Calculated properties

Na6O2BrI (P4/mmm), +1% biaxial strain in the (100) plane, other dimensions held | PBE+D4 | theoretical minimum direct band gap: 1.838 eV
YAH (YAlO3) | HSE06@PBE | theoretical minimum direct band gap: 5.778 eV
CoPd2Au2Cu (Pm), -2% biaxial strain in the (001) plane | PBE | magnetization M: 0.37 μB/atom
BaAlSi (P-6m2), -0.5% biaxial strain in the (0001) plane | PBEsol (remark: without LO-TO splitting) | highest phonon wavenumber at q = 0 (without LO–TO splitting): 426 1/cm
GaAl4P5 (Imm2), +1% uniaxial strain along [010], other dimensions held | r2SCAN | mh* (harmonic average over directions): 0.335 m0
TaWMo2P4 (Pmm2), -1.6% biaxial strain in the (001) plane | revPBE | theoretical bandgap energy: 0.00 eV
CoVO4 (Cmmm) | PBEsol | mean atomic volume: 9.0 Å3/atom
VCoSi (F-43m), +2% uniaxial strain along [001] | PBE | mean atomic volume: 13.4 Å3/atom; vs measured: unstrained VCoSi (Pnma): volume = 12.23 Å³/atom (293 K, diffraction)
GaAlPAs (R3m), -1% biaxial strain in the (11-20) plane | GFN1-xTB (tight binding) | mean atomic volume: 22.0 Å3/atom
GaAlWO6 (P-421m) | SCAN | mh* (harmonic average over directions): 1.716 m0
GaPbTe (R-3m) | MS2 | density of states N(E) averaged over approximately EF ± 0.2 eV: 0.525 states/eV per atom
orthorhombic perovskite BaTiO3 | PBEsol | mean atomic volume: 12.8 Å3/atom; vs measured: volume = 12.85 Å³/atom (diffraction)
ZnSnAs2 (R3m) | PBE | mean atomic volume: 26.2 Å3/atom; vs measured: ZnSnAs2 (I-42d): volume = 25.04 Å³/atom (diffraction)
LiBiCl4, 2D form | PBEsol | CBM depth below vacuum: 4.59 eV
HfSiC2 (P3m1), +0.75% shear strain between [1-100] and [0001] | PBEsol | theoretical minimum direct band gap: 1.143 eV
Au3Cu5Sn8 (P-3m1) | r2SCAN | density of states N(E) averaged over approximately EF ± 0.4 eV: 0.328 states/eV per atom
NiAgIn4 (I422), +1% biaxial strain in the (001) plane | RPBE | density of states N(E) averaged over approximately EF ± 0.2 eV: 0.496 states/eV per atom
Cd2BiAsS6 (P-31c) | PET-MAD-S 1.6 (machine-learned potential) | mean atomic volume: 25.2 Å3/atom
Pd8In3Bi (P-6m2) | PBE | crystal density: 11.00 g/cm³ | mean nearest-neighbor separation: 2.721 Å | a-axis lattice constant: 4.630 Å | length of lattice vector c: 11.42 Å | average distance from the Pd site to the atoms in its nearest-neighbour shell: 2.960 Å
Ir2PtNiAl4 (Pm) | SevenNet-0 (machine-learned potential) | compression modulus: 174 GPa
InRuSn4 (I4/mcm) | r2SCAN | mean atomic volume: 23.2 Å3/atom
RuCoNi2Al5 (Pmm2), at 4 GPa | PBE | density of states N(E) averaged over approximately EF ± 0.2 eV: 0.700 states/eV per atom | degree of spin polarisation around EF: -17.21 %
MgZn2O3 (Cmc21), +2% biaxial strain in the (010) plane, other dimensions held | PBE | me*: 0.22 m0
Dy2Hf2O7 (Fd-3m), +1.5% uniaxial strain along [110], other dimensions held | PBEsol (remark: doubtful) | E_strain: -10.19 meV atom⁻¹
EuPbS2 (R-3m) | PBE | magnetization M: 1.75 μB/atom
Mg5S2Se2Te (R3m) | PET-OMat-S (machine-learned potential) | elastic tensor component C44: 13.10 GPa
beta-Li3PO4, -0.75% biaxial strain in the (100) plane | PBE | static dielectric constant: 5.7
chalcopyrite AgInS2, -2% biaxial strain in the (110) plane | PBEsol | E_strain: 5.165 meV atom⁻¹ | average in-plane stress (tensile positive): -1.724 GPa
cubic perovskite PbSnO3 (Pm-3m) | PBEsol | formation energy: -1.43 eV/atom
Sb8Te9 (R-3m), -1% uniaxial strain along [11-20] | PBE+D3(BJ) | E_strain: 0.489 meV atom⁻¹ | uniaxial normal stress (compression negative): -0.502 GPa
ordered HgS0.5Se0.5 (Cm), +1.2% biaxial strain in the (001) plane | PET-OMAD-S (machine-learned potential) | E_strain: 1.479 meV atom⁻¹ | average in-plane stress (tensile positive): 0.710 GPa
Zn3SiS (P3m1) | r2SCAN | density of states N(E) averaged over approximately EF ± 0.2 eV: 0.145 states/eV per atom